Calculations on SrZn$_2$N$_2$ in P$\bar{3}$m1 (temperature: 300, grain: 50) with Boltzmann equation in PET-MAD (on a structure that the potential relaxed and DFT didn't) yield a MLIP-BTE ⟨κ$_{lat}$⟩ at room temperature of 8.70 W/m-K, a MLIP-BTE lattice thermal conductivity κ$_L$ in the best-conducting direction at room temperature of 9.10 W/m-K, a smallest principal value of the MLIP-based BTE lattice thermal conductivity tensor at room temperature of 8.60 W/m-K, a ratio of κ$_L$ along the most conductive direction to that along the least conductive at room temperature (Boltzmann transport, ML interatomic potential) of 1.07, an isotropic average of κ$_l$ at room temperature in the absence of isotopic disorder (MLFF-based Boltzmann transport calculation) of 9.00 W/m-K and an average phonon linewidth-to-frequency ratio at room temperature from the Boltzmann transport equation with a machine-learned interatomic potential of 3.0 %.

Calculations on In$_3$PO$_4$ in P6$_3$ with r2SCAN+rVV10 yield a theoretical Kane energy parameter of the lowest vertical band-to-band transition of 4.54 eV.

Calculations on RbKAu2I4 in I222 with r2SCAN+rVV10 yield a theoretical energy band gap of 2.58 eV.

Calculations on mercury(II) bromide iodide in P4$_2$mc with r2SCAN+D4 yield a net magnetization of 0.00 μ_B/atom.

Calculations on Ga$_2$GeI$_8$ in C2/m with HSE06 yield a theoretical minimum direct energy gap of 2.61 eV.

Calculations on Tl$_4$(IO$_3$)I$_3$ in Cm with r2SCAN+rVV10 yield a formation energy of -0.62 eV per atom.

Calculations on LiHgB3O6 in P21/c with HSE06 yield an average volume per atom of 11.7 Å³ per atom.

When Na2Al2O(BO3)2 (P-31c) is measured, the density is 2.532 g/cm³ (trigonal, powder, calculated from X-ray cell, X-ray Rietveld refinement). With r2SCAN+rVV10, we obtain for Na$_2$Al$_2$O(BO$_3$)$_2$ in P$\bar{3}$1c a crystallographic density D$_x$ of 2.56 g cm⁻³, an E$_{hull}$ (compound itself excluded from the hull) of 23 meV/atom and an energy of cohesion of 6.05 eV per atom.

Measurements on CsHoCdTe3 (Cmcm) find a volume of 36.72 Å³/atom (293 K, diffraction). With r2SCAN, we obtain for CsHoCdTe$_3$ in Cmcm an average volume per atom of 38.1 Å³ per atom.

With r2SCAN+rVV10, we obtain for LiBePdBr5 in P21/m a wavenumber of the softest optical phonon of 13 cm⁻¹, an ω$_{max}$(Γ) with LO–TO splitting of 580 cm⁻¹, a total hyperbolic bandwidth of 164 cm⁻¹ and a lowest IR-active phonon frequency of 202 cm⁻¹.

With r2SCAN, we obtain for ordered Li$_2$Hf$_{0.5}$Ti$_{0.5}$N$_2$ in P2/m a crystallographic density D$_x$ of 5.52 g cm⁻³, an E$_{hull}$ (compound itself excluded from the hull) of 28 meV/atom and an energy of cohesion of 4.93 eV per atom.

With G0W0 with spin-orbit coupling, we obtain for RbSb$_3$O$_4$Cl$_2$ in Amm2 a theoretical energy band gap of 3.63 eV.

With HSE06, we obtain for Li2ZnSiTe4 in I-42m a theoretical energy band gap of 1.83 eV.

Calculations on full-Heusler Rh$_2$HfAl with r2SCAN yield a net magnetization of 0.00 μ_B/atom.

With HSE06, we obtain for Th$_2$HgP$_2$O$_2$ in P4$_2$/nmc an average volume per atom of 19.2 Å³ per atom.

With r2SCAN, we obtain for SrPd$_3$Be$_2$ in P6/mmm a crystallographic density D$_x$ of 7.50 g cm⁻³, an energy of cohesion of 4.22 eV per atom and a Fermi-level density of states of 0.289 per eV per atom.

With r2SCAN, we obtain for half-Heusler LiCdP in F$\bar{4}$3m (remark: without LO-TO splitting) a highest Γ-point phonon frequency of 292 cm⁻¹.

Calculations on Rb$_2$SeCl$_6$ in Fm$\bar{3}$m with r2SCAN+rVV10 yield a net magnetization of 0.00 μ_B/atom.

With an independent-particle absorption spectrum (r2SCAN, shifted to HSE06's gap), we obtain for Mg$_2$PaN$_3$ in C2/m an ion-clamped dielectric constant within the independent-particle approximation (IPA) of 5.90, an Abbe number of 19.7, a polarization-dependent absorption edge shift of 0.06 eV and a theoretical offset of the absorption edge above E$_g$ of 0.54 eV.

Calculations on L11 PtAg with r2SCAN yield a crystallographic density D$_x$ of 15.70 g cm⁻³, an E$_{hull}$ (compound itself excluded from the hull) of -26 meV/atom, an energy of cohesion of 4.36 eV per atom and a Fermi-level density of states of 0.39 per eV per atom.

Measurements on Zn2TiO4 (spinel, Fd-3m) find a density of 5.12 g/cm³. With r2SCAN, we obtain for zinc orthotitanate in Cc a crystallographic density D$_x$ of 5.34 g cm⁻³ and an energy of cohesion of 5.05 eV per atom.

In experiments on Ca3SnO (Pm-3m), the volume is 22.59 Å³/atom (diffraction). Calculations on antiperovskite Ca3SnO in Pm-3m (temperature: 300) with self-consistent phonons (a learned potential corrected by r2SCAN, on DFT's structure as the potential relaxed it when warm) yield a lowest static phonon frequency in the supercell at room temperature (SCPH, r2SCAN-corrected potential) of 59 cm⁻¹, a lowest cell-doubling ω$_{static}$ (SCPH, 300 K, r2SCAN-corrected MLP) of 74 cm⁻¹, a static ω(Γ) of the lowest optical branch at room temperature (SCPH, ML potential corrected to r2SCAN) of 122 cm⁻¹, a SCPH static frequency of the lowest Γ-point optical mode (if polar) at room temperature with an r2SCAN-corrected MLIP of 122 cm⁻¹, a vibrational anharmonicity σ at room temperature calculated by SCPH with an r2SCAN-corrected machine-learning force field of 0.19 and a SCPH atomic volume at room temperature using an r2SCAN-corrected potential of 22.69 Å³ per atom.

With linear response in PBEsol, we obtain for La2NBr in P63/mmc an electron-phonon coupling strength of 0.15.

With anisotropic Eliashberg theory in r2SCAN, we obtain for La$_3$Mg$_2$Ag$_3$Cd in Amm2 a superconducting transition temperature from anisotropic Eliashberg theory with the r2SCAN functional of 2.4 K.

Calculations on LaCo2NiB2 in Cmmm with PBEsol yield a net magnetization of 0.00 μ_B/atom.

Calculations on TlPb$_2$Se$_2$Cl in I4/mmm with r2SCAN, of the electrons alone, at long wavelengths yield an optical index n of 3.230 and a linear birefringence of 0.665.

Calculations on Li8SrPt in R-3m with the learned potential PET-MAD, at its own relaxed structure and not DFT's yield a V$_0$ (MLIP-relaxed structure) of 20.53 Å³ per atom, a ML-potential energy of formation for structures optimised with the same potential of -0.120 eV per atom and a MLIP energy above competing phases (MLIP-relaxed structures) of 88 meV/atom.

With r2SCAN, we obtain for monazite-type bismuth phosphate (temperature: 300) a lattice contribution to the thermal conductivity at room temperature, maximized over direction (Boltzmann equation, r2SCAN functional) of 1.78 W/m-K, a directionally averaged lattice thermal conductivity κ$_l$ at room temperature for a monoisotopic composition (Peierls–Boltzmann equation, r2SCAN) of 1.47 W/m-K, a four-phonon contribution to the total scattering rate of heat-carrying phonons at room temperature (BTE, r2SCAN) of 13 % and a MFP below which phonons contribute 50% of κ$_{lat}$ at room temperature (r²SCAN, BTE) of 3.1 nm.

With r2SCAN+rVV10, we obtain for strontium triarsenide in C2/m a maximum zone-center phonon frequency without the nonanalytic correction of 251 cm⁻¹, a wavenumber of the softest optical phonon of 50 cm⁻¹ and a frequency ω for in-phase motion of strontium and its periodic copies of 113 cm⁻¹.

Calculations on CsTaB$_2$O$_6$ in Pmn2$_1$ with r2SCAN yield a crystallographic density D$_x$ of 4.90 g cm⁻³, an E$_{hull}$ (compound itself excluded from the hull) of -19 meV/atom and an energy of cohesion of 6.60 eV per atom.

Calculations on TlBa$_2$BiS$_4$ in Cm with r2SCAN+rVV10, averaged at 300 K yield a mean hole effective mass m$_h$* of 0.35 mₑ.

With r2SCAN+rVV10 with independent particles and HSE06's gap, at 589 nm, we obtain for KCaTaS$_4$ in Pnma a birefringence Δn at 589 nm for a photon energy below the direct gap of 0.131 and a sub-direct-gap refractive index n(589 nm) of 2.15.